When KSnN (P6_3mc, hexagonal) is calculated with vdW-DF-cx, the volume per atom is 20.3 Å³/atom.

We ran r2SCAN on FeV3S6 (P6_322, hexagonal) and found that its volume per atom is 16.3 Å³/atom.

We ran r2SCAN on KP (potassium monophosphide) (P2_12_12_1, orthorhombic) and found that its volume per atom is 27.9 Å³/atom. When it is measured, the volume is 27.59 Å³/atom (diffraction).

When ZnMnCl4 (I-4, tetragonal) is calculated with r2SCAN+U+rVV10, the volume per atom is 25.3 Å³/atom.

We ran r2SCAN on ZnMo6Se8 (R-3) and found that its volume per atom is 20.7 Å³/atom.

We ran r2SCAN on LiGdCl4 (I4_1/a, tetragonal) and found that its volume per atom is 23.0 Å³/atom. Measurements on LiGdCl4 (I41/a) find a volume of 22.91 Å³/atom (diffraction).

When aragonite-type strontium carbonate is calculated with r2SCAN+rVV10, the volume per atom is 12.7 Å³/atom. Experimentally, it has a volume of 12.84 Å³/atom (diffraction).

When Mn5O8 (C2/m, monoclinic) is calculated with r2SCAN, the volume per atom is 10.3 Å³/atom. As measured, it has a volume of 10.42 Å³/atom (diffraction).

When BiInTe3 (R3m, rhombohedral) is calculated with r2SCAN+rVV10, the volume per atom is 36.1 Å³/atom.

When KCd4P3 (R-3m) is calculated with r2SCAN+rVV10, the volume per atom is 24.1 Å³/atom. Experiment gives it a volume of 24.20 Å³/atom (200 K, diffraction).

We ran r2SCAN+D4 on CuI2 (cupric iodide) (C2/m, monoclinic) and found that its volume per atom is 34.2 Å³/atom.

When LiCr2B3 (P6_3/mmc, hexagonal) is calculated with r2SCAN, the volume per atom is 7.7 Å³/atom.

We ran r2SCAN+U+rVV10 on Cs5Co2O6Br2 (Pm) and found that its volume per atom is 27.2 Å³/atom.

When GdCu2I4Br (I4/m) is calculated with r2SCAN+rVV10, the volume per atom is 32.4 Å³/atom.

When BaPb3I8 (R-3m) is calculated with r2SCAN+rVV10, the volume per atom is 44.5 Å³/atom.

We ran r2SCAN on CsB3O5 (cesium triborate) (Fdd2, orthorhombic) and found that its volume per atom is 14.5 Å³/atom. In the lab, CsB3O5 (P212121) shows a volume of 13.35 Å³/atom (diffraction).

When Zn3In2S6 (P3m1, trigonal) is calculated with r2SCAN+rVV10, the volume per atom is 21.3 Å³/atom. Experimentally, it has a volume of 22.29 Å³/atom (diffraction).

We ran r2SCAN+rVV10 on Rb2MgSnSe4 (I-42m, tetragonal) and found that its volume per atom is 29.5 Å³/atom.

When CaNi2Ge2 (I4/mmm, tetragonal) is calculated with PBEsol, the volume per atom is 16.1 Å³/atom.

We ran r2SCAN on Li2HfN2 (Pmma) and found that its volume per atom is 12.1 Å³/atom.

We ran r2SCAN+rVV10 on CsPdF5 (P2_1, monoclinic) and found that its volume per atom is 16.8 Å³/atom.

We ran PBE on ThCr2Si2-type SrCo2P2 (I4/mmm, tetragonal) and found that its volume per atom is 16.6 Å³/atom. Experiment gives it a volume of 16.71 Å³/atom (diffraction).

We ran r2SCAN on Gd2Zr2N3 (C2/m, monoclinic) and found that its volume per atom is 15.9 Å³/atom.

We ran r2SCAN on CuCo4GaSe6 (C222, orthorhombic) and found that its volume per atom is 21.3 Å³/atom.